| compound | symmetry | system | functional | volume [Å³ per atom] | experiment |
|---|---|---|---|---|---|
| Mg2Cd3S3Se2 | R3m | under biaxial strain of -3% in the (0001) plane | OFR2 | 24.3 | - |
| BaSrGa4 | F-43m | - | MACE-MPA-0 (machine-learned potential) | 24.5 | - |
| CsZnInF6 | P312 | - | r²SCAN | 19.2 | - |
| BaSrPb2O6 | Imm2 | - | HSE06 | 15.1 | - |
| L10 AuCu | P4/mmm | -2.4% [001] uniaxial strain | revTPSS | 14.1 | unstrained AuCu (P4/mmm): volume = 14.39 Å³/atom (diffraction) |
| HfTa2V3C6 | P4mm | - | PBEsol | 10.2 | - |
| Ba2Sr2P2O | I4/mmm | - | MACE-MPA-0 (machine-learned potential) | 28.7 | - |
| MgCd3Se2S2 | Cmm2 | - | WC | 26.2 | - |
| Ag2ZnSiSSe3 | Cm | under biaxial strain of -2.4% in the (100) plane | PBEsol | 22.0 | - |
| B1 TiC | - | - | GFN1-xTB (tight binding) | 9.8 | volume = 10.13 Å³/atom (diffraction) |
| Sn2Te2Se | C2/m | - | LDA | 28.3 | - |
| MgY3C | Pm-3m | +2% uniaxial strain along [110] | r²SCAN | 25.1 | - |